Calculated properties

crystal, symmetry, case, functional, remark, result, expt.
V2Ru3Ir3, P-6m2, "neutral Ru vacancy, 24-atom cell", PBEsol, -, density of states within about 0.4 eV of the Fermi level 0.970 states/eV per atom, -
Al4 La1 O12 Sc3, Im-3m, -, PBEsol, -, volume 10 Å³ per atom, -
B1 GaP (001) surface, -, 7.6 Å thin film, PBEsol, doubtful, work function 5.0 eV, GaP (F-43m): work function 4.7 eV
Cu2 O2 Sr1, Fddd, "substitutional Ga impurity at the Cu site (GaCu), on 1 of 12 sublattice sites", r2SCAN, -, theoretical widest gap near the Fermi level 1.337 eV; theoretical gap between filled and empty levels 1.337 eV, undoped Cu2 O2 Sr1 (I41/amd): band gap 3.3 eV (298 K)
Mg3S2Se, Cm, -, HSE06, -, volume 24 Å³ per atom, -
P1 Pt5 Ti1, P4/mmm, "neutral Ti interstitial (Tiᵢ), 28-site supercell", BEEF-vdW, -, density of states within about 0.4 eV of the Fermi level 0.875 states/eV per atom, -
Ga1 O3 V1, P6₃/mmc, "substitutional In impurity at the Ga site (In_{Ga}), on 1 of 8 sublattice sites", optB88-vdW+U, -, net spin moment of the cell 16 μB; largest spin moment on one atom 1.947 μB, -
Ge1 S2, Fdd2, "substitutional Mn impurity at the Ge site (MnGe) (site 1 of 2), on 1 of 12 sublattice sites", GAM, doubtful: it includes the strain energy of another functional's geometry, substitution energy 1.2 eV, -
wolframite-type NiMoO4, P2/c, "Nb substituting for Mo, 1 in 4", r2SCAN, -, net spin moment of the cell 7.003 μB; largest spin moment on one atom 1.579 μB, -
Cu2 Se4 Sn1 Zn1, C2, -, mBEEF, -, volume 23 Å³ per atom, Cu2 Se4 Sn1 Zn1 (I-42m): volume 22.93 Å³/atom (diffraction)
Al2 As2 Ga1 Sb1 (010) surface, Imm2, 18.5 Å thin film, r2SCAN, -, ionization potential 4.9 eV, -
MoSi2-type Zr₂Cu (110) surface, -, 9.0 Å thin film, PBEsol, -, work function 3.9 eV, -
Cu4 Ni3, C2/m, -, PBEsol, -, lattice constant a 8.263 Å; lattice constant b 2.479 Å; lattice constant c 7.458 Å; density 9.402 g/cm³; mean distance to the nearest neighbour 2.459 Å; β of the conventional cell 95.89 °, -
C1 Ta1 Ti1, R3m, "neutral Ti-on-Ta antisite defect (TiTa) (site 1 of 2), 24-site supercell", PBEsol, -, density of states within about 0.4 eV of the Fermi level 0.650 states/eV per atom, -
H4 Pd1 Rb2, P4₂/mnm, "substitutional Sb impurity at the Pd site (SbPd), on 1 of 8 sublattice sites", HSE06, -, lattice constant a 5.918 Å; lattice constant c 8.721 Å; mean distance from the doped site to its 4 nearest neighbours 1.923 Å; change in volume per atom 1.472 %, -
LaPd5P, P4/mmm, -, HSE06, -, density of states within about 0.4 eV of the Fermi level 0.310 states/eV per atom, -
CaNi4Ga8, C2/m, -, HSE12, -, density of states within about 0.4 eV of the Fermi level 0.239 states/eV per atom, -
C2 N5 Nb6 W1, P1, "neutral Nb vacancy defect (VNb) (site 1 of 6), 28-site supercell", LDA, "doubtful: the average over energy may be far from the value at the Fermi level itself, and can even change the other way", density of states within about 0.4 eV of the Fermi level 0.319 states/eV per atom, -
S3 Se1 Sn1 Zr1, Pmn2₁, "freestanding sheet, 5 layers thick", r2SCAN+D3(BJ), doubtful, ionization potential 6.5 eV, -
orthorhombic ZnSiN₂, Pna2₁, "substitutional Sb impurity at the Si site (SbSi), on 1 of 8 sublattice sites", PBEsol, -, substitution energy 6.2 eV, -
Cu2 S3 Si1 Te1 Zn1 (010) surface, Cm, 11.3 Å thin film, LDA, -, ionization potential 5.5 eV, -
Pd7SnP2, Fmmm, "(110) surface, 7.9 Å film", BEEF-vdW, -, density of states within about 0.2 eV of the Fermi level 0.423 states/eV per atom, -
Ge3 Si5 W4, Amm2, -, PET-OMat-S (machine-learned potential), -, bulk modulus 196 GPa, -
O2 Sn1, Pnma, -, PBEsol, -, volume 14 Å³ per atom, O2 Sn1 (P42/mnm): volume 11.91 Å³/atom (diffraction)